DFT results

V2Mo5 [C2/m, #12] was studied in DFT (PBEsol) (remark: without LO-TO splitting), where its top zone-centre optical mode equals 301 cm-1.
Mn2CoNi9 [P4/mmm, #123] was studied in MACE-MPA-0 (machine-learned potential) (remark: without LO-TO splitting), where its top zone-centre optical mode equals 263 cm-1.
Within PET-OMat-S (machine-learned potential), PdMnO2 [R-3m] (remark: without LO-TO splitting) is found to have a top zone-centre optical mode of 539 cm-1.
HfInSe2 [R-3m] was studied in PET-OMat-S (machine-learned potential) (remark: without LO-TO splitting), where its top zone-centre optical mode equals 227 cm-1.
Within r2SCAN meta-GGA, PbGe3 [P-4m2] (remark: without LO-TO splitting) is found to have a top zone-centre optical mode of 244 cm-1.
Ca2RhPt3 [R-3m] was studied in HSE06 hybrid DFT (remark: without LO-TO splitting), where its top zone-centre optical mode equals 236 cm-1.
WZr2S2Se4 [P3m1, #156] was studied in GFN1-xTB (tight binding) (remark: doubtful: it relaxed to a cell whose proportions differ from the given one's by over 8%; without LO-TO splitting), where its top zone-centre optical mode equals 373 cm-1.
Within EAM (force field), cubic Laves phase Au2Pb ((001) biaxial strain, ε = -0.5%) (remark: without LO-TO splitting) is found to have a top zone-centre optical mode of 129 cm-1.
Within HSE06 hybrid DFT, BaRu2SiP [I4mm, #107] (remark: without LO-TO splitting) is found to have a top zone-centre optical mode of 399 cm-1.
YUBi2 [P4/mmm, #123] was studied in PET-OMat-S (machine-learned potential) (remark: without LO-TO splitting), where its top zone-centre optical mode equals 139 cm-1.
Within HSE06+D3, CO2 [Pbcn, #60] ((100) biaxial strain, ε = -0.75%) (remark: without LO-TO splitting) is found to have a top zone-centre optical mode of 2463 cm-1. As measured, CO2 (alpha-CO2 (cubic), Pa-3) has a highest zone-centre phonon of 2344 cm⁻¹ (film, 65 K, infrared transmission spectroscopy).
Sc3Pt [Cmcm] was studied in PET-OMat-S (machine-learned potential) (remark: without LO-TO splitting), where its top zone-centre optical mode equals 229 cm-1.